Task: estimate the DFT (r2SCAN) result for BeLi2O2 [I-42d, no. 122].
Answer: formation enthalpy -2.31 eV/atom

Task: estimate the DFT (r2SCAN) result for Nb6SiB [Amm2, no. 38].
Answer: average volume per atom 16.1 Å³/atom

Q: What does DFT (r2SCAN) give for Fe3Mn [P4/mmm, no. 123]?
A: The average volume per atom is 12.2 Å³/atom.

Task: estimate the DFT (r2SCAN) result for CsAu2As [P41212].
Answer: total magnetic moment per atom 0.00 μ_B/atom

Q: What does hybrid DFT (HSE06) give for AgLiRbCl3 [Cc, no. 9]?
A: The calculated lowest direct bandgap is 4.49 eV, the theoretical density is 2.88 g/cm3 and the formation energy with respect to competing phases is 14 meV per atom.

Task: estimate the r²SCAN+U result for Co2Ba2O5 [C2/c, no. 15].
Answer: average volume per atom 14.6 Å³/atom

Q: What does hybrid DFT (HSE06) give for ZrPbBaO4 [Cm, no. 8]?
A: The formation enthalpy is -2.62 eV/atom.

Q: What does DFT (r2SCAN) give for Ba2MnTiO6 [Fm-3m]?
A: The formation enthalpy is -2.96 eV/atom.

Task: estimate the r²SCAN+rVV10 result for Ag3Na4Cl7 [I4/mmm, no. 139].
Answer: average volume per atom 21.2 Å³/atom

Task: estimate the DFT (r2SCAN) result for Cr2Sr6Li2ON8 [P-1, no. 2].
Answer: average volume per atom 15.1 Å³/atom
As measured, it has a volume of 15.15 Å³/atom (diffraction).

Task: estimate the DFT (r2SCAN) result for PbCuF6 [P-1].
Answer: average volume per atom 13.8 Å³/atom

Task: estimate the DFT (r2SCAN) result for LaBaTlI6 [P312, no. 149].
Answer: average volume per atom 59.8 Å³/atom

Q: What does r²SCAN+U give for CrAlO3 [R-3, no. 148]?
A: The largest atom-resolved magnetic moment is 2.41 Bohr magnetons, the spontaneous magnetization is 0.00 T and the min(E_non-FM) − EFM is -76 meV per magnetic atom.

Task: estimate the PBE0 result for Pb3BaF8 [Pm, no. 6].
Answer: calculated lowest direct bandgap 6.62 eV, theoretical density 7.40 g/cm3 and formation energy with respect to competing phases 23 meV per atom

Q: What does r²SCAN+rVV10 give for Ra2Cs3SbBr4 [R-3m, no. 166]?
A: The average volume per atom is 46.4 Å³/atom.

Task: estimate the hybrid DFT (HSE06) result for BaSO4 [I41/amd, no. 141].
Answer: total magnetic moment per atom 0.00 μ_B/atom

Task: estimate the DFT-PBE result for Li5OBr3 [Cmmm, no. 65].
Answer: theoretical density 2.88 g/cm3, formation energy with respect to competing phases 96 meV per atom and cohesive energy (E_coh) 3.27 eV/atom

Q: What does DFT (r2SCAN) give for GdGaWO6 [P-1]?
A: The theoretical density is 7.68 g/cm3 and the cohesive energy (E_coh) is 6.23 eV/atom.

Q: What does r²SCAN+rVV10 give for Ca3SnH2 [Cmcm]?
A: The theoretical density is 3.08 g/cm3, the formation energy with respect to competing phases is -29 meV per atom and the cohesive energy (E_coh) is 3.23 eV/atom.

Q: What does DFT (r2SCAN) give for K2Se3 [P21212, no. 18]?
A: The average volume per atom is 30.7 Å³/atom.
In experiments on K2Se3 (Cmc21), the volume is 30.89 Å³/atom (diffraction).

Q: What does DFT (r2SCAN) give for Sn2AlRu3 [P-3m1, no. 164]?
A: The formation enthalpy is -0.30 eV/atom.

Q: What does BEEF-vdW give for Si2O7S [C2, no. 5] (compare: mixture)?
A: The DFT formation energy E_form (BEEF-vdW) is -2.077 eV/atom, the BEEF-vdW ensemble standard deviation of the formation energy is 0.166 eV/atom, the ensemble error estimate for the energy with respect to the mixture of competing phases is 7 meV per atom and the ensemble probability of stability against decomposition into its competing phases is 94 %.

Q: What does r²SCAN+rVV10 give for NbTiC [P3m1, no. 156]?
A: The theoretical density is 6.26 g/cm3, the cohesive energy (E_coh) is 7.11 eV/atom and the D(EF) is 0.56 per eV per atom.

Task: estimate the DFT (r2SCAN) result for D023 MnPd3 [I4/mmm].
Answer: theoretical density 10.46 g/cm3, formation energy with respect to competing phases -4 meV per atom, cohesive energy (E_coh) 4.25 eV/atom and D(EF) 0.77 per eV per atom